According to revTPSS, Cd2 Co1 O6 Te1 (Fm-3m) (with the lattice vectors of CoPb2TeO6) has a net magnetic moment of 0.32 μB/atom.
According to GGA-PBEsol, rocksalt lutetium bismuthide (Fm-3m) (-0.8% uniaxial strain parallel to [111]) has a lattice constant a of 6.127 Å, a density of 11.09 g/cm³, a mean distance to the nearest neighbour of 3.063 Å, a shortest distance from Bi to its first shell of neighbours of 3.063 Å, a longest distance from Bi to its first shell of neighbours of 3.063 Å and a mean transverse strain of 0.270 %. Measurements on unstrained LuBi (Fm-3m) find a = 6.16 Å.
At the HSE06@PBE level, normal spinel magnesium gallate (at 3 GPa) shows a calculated smallest direct gap of 5.156 eV.
At the PW91 level, S3 Se1 Sn1 Zr1 (P3m1) (with the lattice vectors of WSnS3Se) shows a calculated band gap of 0.00 eV.
According to optB86b-vdW, NbW3S2Se6 (Cm) (remark: doubtful: the average over energy may be far from the value at the Fermi level itself, and can even change the other way) has a density of states within about 0.4 eV of the Fermi level of 0.271 states/eV per atom.
At the LDA level, Al1 Ga1 O6 Sc2 (P-6m2) (-3% (0001) biaxial strain) shows a mean electron effective mass of 0.61 m_e.
At the PET-OMat-S (machine-learned potential) level, Fe1 Mn1 Ni3 Pt3 (P-4m2) shows a volume of 13.2 Å³/atom.
According to AM05, lanthanum niobate (LaNbO4) (P-4m2) has a volume of 12.4 Å³/atom. In experiments on LaNbO4 (C2/c), the volume is 13.95 Å³/atom (diffraction).
According to vdW-DF-cx, I1 Nb1 P1 (P-6m2) has a volume of 22.4 Å³/atom.
According to PET-MAD-S 1.6+D3(BJ) (machine-learned potential), 1T-hafnium disulfide has a volume of 22.4 Å³/atom.
According to PET-OMat-S (machine-learned potential), D019 Ti3Sn (P63/mmc) (+3% shear strain between [11-20] and [0001]) has an energy relative to the unstrained cell of 1.241 meV/atom and a shear stress of 0.774 GPa.
At the PBEsol+SOC level, a sheet of VReS2Se2 (remark: doubtful) shows an ionization energy of 5.73 eV.